Calculated properties

PBE run on Ca2TiSiO6 in P4/mmm, #123, ordered P4/mmm structure with 67% unlike-atom pairs finished: calculated E_gap = 2.21 eV
HSEsol run on CoCl2, two-dimensional crystal, +2% in-plane uniaxial strain perpendicular to the shortest lattice vector, other dimensions fixed finished: calculated E_gap = 3.99 eV
GW (G₀W₀@PBE) run on ScInAl2N4 in P3m1, #156 finished: calculated E_gap = 2.54 eV
PBE0@PBE run on 3C-SiC in F-43m finished: calculated E_gap = 2.89 eV; vs lab value: band gap 2.3 eV (3C, indirect)
LAK run on Ruddlesden-Popper Sr3Mo2O7 finished: calculated E_gap = 0.00 eV
PBE0@PBE run on GaAlB2N4 in Cm, +1.5% uniaxial strain along [001] finished: calculated E_gap = 5.88 eV
HSE06+D3(BJ) run on SrTaNO2 in Ama2 finished: calculated E_gap = 2.19 eV; vs lab value: SrTaNO2 (perovskite, I4/mcm): optical gap 2.1 eV (powder, 298 K, diffuse reflectance onset)
HSE06@PBE run on In2S3 in R-3m, #166, +1.5% equibiaxial strain in (0001) finished: calculated E_gap = 1.16 eV; vs lab value: unstrained In2S3 (I41/amd): band gap 2.12 eV (powder, optical characterisation)
HSE06 run on NbCrN2 in P4/mmm, #123, uniaxial strain ε = +3% along [100] finished: calculated E_gap = 0.00 eV
GW (G₀W₀@PBEsol) run on AlB3As4 in P-43m, #215 finished: calculated E_gap = 1.33 eV
rSCAN run on CaIn2Si2 in P4mm, +1% biaxial strain in the (001) plane finished: calculated E_gap = 0.00 eV
LDA run on Mg3SeTe2 in Imm2, #44, +0.75% equibiaxial strain in (010) finished: calculated E_gap = 2.09 eV